C28H16S2 (P21/c): theory against experiment

Volume: calculated: r²SCAN+D3(BJ) 9.871 Å³/atom; HSE06+D3(BJ) 9.906 Å³/atom; rVV10 9.91 Å³/atom; PET-OMAD-S+D3(BJ) (machine-learned potential) 9.47 Å³/atom | expt.: 10.14 Å³/atom (113 K, diffraction)